orthorhombic barium dichloride, Te atom occupying a Cl lattice site (Te_Cl) (12-fold site), Te doping level: 12.5%; PBEsol; computed widest gap in the density of states around EF: 2.768 eV; computed occupied-unoccupied gap: 0.000 eV
NbW [Cmmm], (100) surface, 4.8 Å thick layer; PBEsol; density of electronic states g(E) within roughly 0.2 eV on either side of the Fermi level: 1.402 states/eV per atom
rhombohedral antimony(III) iodide [R-3], Zn atom occupying a Sb lattice site (Zn_Sb), sublattice concentration 1/8; rev-vdW-DF2; ΔE_sub: 0.5 eV
BrCrLiP [P3m1], (11-20) surface, 3.5 Å thick layer; HSEsol; magnetic moment: 0.8 Bohr magnetons per atom
NbSe4W [Pmma], Sb atom occupying a Se lattice site (Sb_Se) (next to 1 Nb and 2 W), sublattice concentration 1/16; PBE+D3(BJ); lattice constant a: 12.73 Å; b-axis length: 3.341 Å; lattice parameter c: 5.786 Å; average nearest-neighbor distance at the 3-coordinate dopant site: 2.816 Å; relative change in volume per atom: 0.335 %
NbPSe [C2/m]; PBEsol; average volume per atom: 17 Å³ per atom [experiment: NbPSe (Immm): volume = 17.15 Å³/atom (diffraction)]
As3SbSe3Te3, 2D sheet; PBEsol; harmonic average of the effective mass of holes over crystal directions: 0.294 mₑ
AuNiSn8 [C222]; PET-OMat-S (machine-learned potential); average volume per atom: 25 Å³ per atom
Ge3PbSe6Sn2, 2D sheet; HSE06 (remark: doubtful: it includes the strain energy of another functional's geometry); mixing energy relative to isostructural SnGeSe2 and PbGeSe2 sheets: -0.375 meV atom⁻¹
TaNb3 [Fm-3m]; PBE; density of electronic states g(E) within roughly 0.4 eV on either side of the Fermi level: 1.392 states/eV per atom
ordered Ta0.5Nb0.5N [Pmm2], (010) surface, 4.4 Å thick layer; PBEsol; surface energy γ: 3.4 J/m²
Al5Zn3 [P2/m], Sn atom occupying a Zn lattice site (Sn_Zn) (next to 8 Al and 4 Zn), sublattice concentration 1/12; r2SCAN (remark: doubtful); ΔE_sub: 1.0 eV